Task: estimate the r2SCAN meta-GGA result for TiGe2 [Immm].
Answer: N(E) within ~0.2 eV of EF 0.503 states/eV per atom and mean Fermi velocity ⟨vF⟩ 6.168 10⁵ m/s

Q: What does DFT (PBEsol) give for FeTa3 [Fm-3m]?
A: The lattice parameter a is 6.290 angstrom.

Q: What does DFT (PBE) give for the (100) surface of α-ZrSi (7.0 Å film)?
A: The mean distance to the closest neighbouring atom is 2.568 angstrom, the slab thickness between the outermost nuclei is 5.406 angstrom and the shortest interatomic distance d_min is 2.443 angstrom.

Task: estimate the HSE06@PBE result for the (010) surface of monoclinic HfO2 [P21/c] (7.7 Å film).
Answer: calculated direct band gap 3.365 eV
In the lab, bulk HfO2 (monoclinic, P21/c) shows a smallest direct gap of 5.61 eV (powder, 300 K, diffuse reflectance).

Q: What does DFT (PBE) give for the (001) surface of AuSb2 [Pa-3] (10.0 Å film)?
A: The electron work function is 4.15 eV.

Task: estimate the DFT (PBEsol) result for the (100) surface of Bi2MnCa [P4/nmm] (4.5 Å film) (remark: not the ground state).
Answer: N(E) within ~0.2 eV of EF 0.481 states/eV per atom and largest on-site spin moment 3.573 Bohr magnetons

Task: estimate the DFT (PBE) result for ZrTaTe4 [P-3m1].
Answer: N(E) within ~0.4 eV of EF 0.489 states/eV per atom

Task: estimate the LDA (VWN) result for Sc3ThAs4 [Pm-3m].
Answer: N(E) within ~0.4 eV of EF 0.294 states/eV per atom